Computed values

GGA-PBE predicts that NiFe₅ (Cmmm, No. 65) has a bulk modulus K of 178 GPa.
HSE gives MnMgF₄ (Cmmm, No. 65) a calculated largest energy gap near the Fermi level of 5.093 eV, a calculated energy of the lowest unoccupied state relative to the highest occupied state of 5.093 eV and a highest spin magnetic moment among all atomic sites of 4.658 Bohr magnetons.
PBE+D4 gives a 2D slab of β-GaS (P6₃/mmc, No. 194) (3-layer slab) a calculated energy band gap of 1.76 eV. Experiment gives GaS (beta-GaS, hexagonal layered, P63/mmc) a band gap of 2.44 eV (few layers, 10.3 nm, spectroscopic imaging ellipsometry).
GGA-PBEsol gives a chlorine atom occupying an oxygen lattice site (5-fold site) in NbLaBa₂O₆ (C2/m, No. 12) (16.7% Cl doping) (remark: doubtful: the moment doesn't fit the electron count, so bands are partly filled on this k-mesh) a net μ_spin per cell of 0.726 Bohr magnetons and a highest spin magnetic moment among all atomic sites of 0.386 Bohr magnetons.
vdW-DF2 gives marcasite-type RuP₂ a calculated largest energy gap near the Fermi level of 0.528 eV and a calculated energy of the lowest unoccupied state relative to the highest occupied state of 0.528 eV. Measurements on it find an optical gap of 0.8 eV (298 K).
GGA-PBE predicts that a sheet of AlGa2Se2S has an enthalpy of formation of -0.67 eV/atom.
LAK predicts that Pt3PdGeSi3 (Pm) has a DOS within ~0.4 eV of E_F of 0.242 states/eV per atom.
r²SCAN predicts that ordered InAs₀.₅P₀.₅ (112̄0) (P3m1, No. 156) (4.2-Å-thick slab) has a surface energy γ of 0.49 J/m².